| Crystal | Space group | Case | Functional | Result | observed |
|---|---|---|---|---|---|
| AgCuZnCl<sub>4</sub> | Cmcm | - | HSE06 | theoretical least direct gap 3.00 eV | - |
| SrBiO<sub>2</sub>I | Cmmm | - | r2SCAN | hole self-trapping energy 0.17 eV; depth of the self-trapped hole's level 0.61 eV | - |
| SrCu<sub>2</sub>Se<sub>2</sub> | Pnma | - | r2SCAN | theoretical band gap 0.84 eV | - |
| ordered Mg<sub>0.5</sub>Zn<sub>0.5</sub>O | I4<sub>1</sub>/amd | - | r2SCAN | formation energy -2.26 eV/atom | - |
| Li<sub>4</sub>TeI<sub>2</sub> | R-3m | - | DD-RSH-CAM with spin-orbit coupling | theoretical band gap 4.90 eV | - |
| CuZn<sub>2</sub>TeI<sub>3</sub>(010) slab | Pmm2 | - | r2SCAN+rVV10 | semilocal ionisation energy 5.56 eV; semilocal electron affinity 4.39 eV | - |
| HoNiSb2 | P4/nmm | (001) surface | RPBE | adsorption energy of CH3 by RPBE 0.79 eV; adsorption energy of C by RPBE 3.51 eV | - |
| Cs<sub>2</sub>InAlO<sub>4</sub> | I-4 | neutral In monovacancy | r2SCAN | change of the net moment by a vacancy 1 μB | - |
| MgNb<sub>2</sub>B<sub>6</sub>(0001) slab | P6/mmm | - | RPBE | adsorption energy of H by RPBE -0.58 eV; adsorption energy of CH3 by RPBE 0.10 eV; adsorption energy of H less that of CH3 by RPBE -0.68 eV | - |
| ScGeSbO<sub>6</sub> | P321 | - | r2SCAN | formation energy -2.32 eV/atom | - |
| Sn-doped Al<sub>22</sub>Ga<sub>26</sub>N<sub>48</sub> under −2% strain | - | - | HSE (32% exact exchange) | energy over the unstrained binaries 56 meV per cation | - |
| gamma-GaSe | - | - | HSE06+D3 | theoretical band gap 1.73 eV | band gap 2.0 eV |